{"compound": "V5B2Si", "space_group": "I4/mcm", "system": "-0.8% biaxial strain in the (100) plane", "method": "PBEsol", "V/N [A^3/atom]": 11, "measured": "unstrained V5B2Si (I4/mcm): volume = 11.38 Å³/atom (diffraction)"}
{"compound": "MgSr₂B₂S₆", "space_group": "C2/m", "method": "SevenNet-l3i5 (machine-learned potential)", "V/N [A^3/atom]": 21}
{"compound": "GeSi3O8", "space_group": "P3", "system": "at 1.5 GPa", "method": "rigid-ion Morse (force field)", "V/N [A^3/atom]": 17}
{"compound": "AlKTe₂", "space_group": "I4/mcm", "system": "+2% equibiaxial strain in (001)", "method": "BLYP+D3", "V/N [A^3/atom]": 35}
{"compound": "SrNaP", "space_group": "P6̄2m", "method": "RPBE", "V/N [A^3/atom]": 27}
{"compound": "HfZrSrBaO₆", "space_group": "F4̄3m", "method": "r2SCAN", "V/N [A^3/atom]": 14}
{"compound": "2H-SiC", "system": "+2.4% [11̄00] uniaxial strain", "method": "PBEsol+D3", "V/N [A^3/atom]": 11, "measured": "unstrained SiC (P63mc): volume = 10.34 Å³/atom (diffraction)"}
{"compound": "3R-WSe₂", "method": "r2SCAN+rVV10", "V/N [A^3/atom]": 21, "measured": "WSe2 (P63/mmc): volume = 20.26 Å³/atom (diffraction)"}